First-principles data

* IRhTe in P3m1: r2SCAN+rVV10 total magnetic moment per atom 0.0 μB/atom
* magnesium thioaluminate in Pc: r2SCAN theoretical E_gap 4.4 eV [experimental value: MgAl2S4 (Pnma): band gap = 4.14 eV (single crystal, 300 K, optical energy gap)]
* Mn2O6Re in P42/mnm: r2SCAN+rVV10 (remark: the magnetic order is undecided) highest magnetic moment on any atom 3.32 μB, μ_0M_s 1.13 T, magnitude of the spin polarisation P at the Fermi energy 100 %, FM stabilisation energy against the most favourable competing order 2 meV per magnetic atom
* PdRb2S2 in Immm: optB86b-vdW theoretical E_gap 1.1 eV
* chromous orthosilicate in Fddd: PBE ΔH_f -1.9 eV atom⁻¹
* NaLiGeO3 in Pc: r2SCAN V/N 12 Å³ per atom
* BrCl2Rb in R-3m: HSE06 theoretical E_gap 3.5 eV
* BaO4Ru in P21: r2SCAN total magnetic moment per atom 0.0 μB/atom
* Hg3O6Tc in P-1: r2SCAN+rVV10 total magnetic moment per atom 0.0 μB/atom
* Co2MnScSi2 in Pmn21: r2SCAN ΔH_f -0.6 eV atom⁻¹
* CuLiMgS2 in P21/m: r2SCANh theoretical E_g^dir 2.83 eV, ρ 3.37 g/cm^3, energy above the convex hull of competing phases 29 meV per atom
* Na2UF6 in C2/m: r2SCAN+U (remark: the magnetic order is undecided) highest magnetic moment on any atom 1.65 μB, μ_0M_s 0.11 T, FM stabilisation energy against the most favourable competing order 0.0 meV per magnetic atom
* FFeNiO4P in C2/c: PBE+U ρ 3.98 g/cm^3
* Ca3Mg3Sb4 in P63mc: HSE06 theoretical E_gap 1.0 eV
* B4Mg3O9 in C2/c: PBE0 ΔH_f -2.7 eV atom⁻¹
* CaRu2Zn3 in P6/mmm: r2SCAN V/N 17 Å³ per atom